DFT-PBEsol gives trigonal InGaNAs (space group P3m1, trigonal) a lattice constant a of 3.605 Å, a c-axis length of 6.618 Å, a density of 6.096 g/cc, an average distance from each atom to its closest neighbor of 2.237 Å, a minimum first-shell distance around In of 2.170 Å and a longest In–neighbour distance in the first coordination sphere of 2.170 Å.
HSE06@PBE predicts that hexagonal WS2 (+3% equibiaxial strain in (0001), other strain components zero) has a calculated band gap Eg of 1.15 eV. In the lab, unstrained WS2 (P63/mmc) shows a band gap of 1.49 eV (scanning tunnelling spectroscopy).
PBE+D3(BJ) predicts that trigonal TiSn3S5Se3 (space group P3m1, trigonal) (+1.2% axial strain in the [1-100] direction) (remark: doubtful: the cells may differ in a second way, such as a distortion that only some of them made, so their differences needn't come from the stated change) has an E_strain of 0.956 meV per atom.
DFT-r2SCAN gives monoclinic Pb3Cd2Se5 (space group C2/m, monoclinic) ((001) in-plane biaxial strain of +1%) a lattice constant a of 13.33 Å, a cell parameter along the b axis of 6.126 Å, a c-axis length of 9.360 Å, a density of 7.556 g/cc, an average distance from each atom to its closest neighbor of 2.870 Å and a minimum first-shell distance around Cd of 2.776 Å.
DFT-HSE06 predicts that tetragonal Al3PAs2 (space group I-4m2, tetragonal) (with the lattice vectors of Ga3PAs2) has a calculated band gap Eg of 2.07 eV.
SevenNet-0 (machine-learned potential) predicts that Ti6BSi2 (space group P-62m) has a heat of formation of -0.72 eV per atom.
rSCAN predicts that orthorhombic CdCoF4 (space group Cmmm, orthorhombic) (AFM stacking of FM (001) layers) has a total magnetic moment per atom of 0.00 μB per atom.
DFT-PBE predicts that tetragonal Cu2PbPAs (space group P4mm, tetragonal) has a density of states within about 0.2 eV of the Fermi energy of 0.369 states/eV per atom.
PW91+U predicts that cubic Ni3NCl3 (space group Pm-3m, cubic) has a volume per atom of 13.4 Å³ per atom.
DFT-r2SCAN predicts that SnSi7 (space group Cm) has a volume per atom of 21.7 Å³ per atom.
SCAN gives tetragonal TaHfN2 (space group P4/mmm, tetragonal) a calculated band gap Eg of 0.00 eV.
r2SCAN+rVV10 predicts that Rh has a density of states within about 0.4 eV of the Fermi energy of 1.387 states/eV per atom.
PET-OMat-S (machine-learned potential) gives cubic MnGa4 (space group Im-3m, cubic) a volume per atom of 17.7 Å³ per atom.
PBE0 predicts that trigonal ordered CdS0.25Se0.5Te0.25 (space group P3m1, trigonal) has a calculated direct gap Eg,dir of 1.531 eV.
DFT-PBE gives rhombohedral ordered Sc0.5Ga0.5N (space group R-3m, rhombohedral) ((10-10) in-plane biaxial strain of -0.5%) an E_strain of 0.672 meV per atom and a mean in-plane stress (negative in compression) of -1.876 GPa.
DFT (LDA) gives tetragonal Bi2Cd (space group I4/mmm, tetragonal) (with the lattice vectors of Bi2Pd) a density of states within about 0.2 eV of the Fermi energy of 0.455 states/eV per atom and an avg. Fermi velocity vF of 10.78 10⁵ m/s.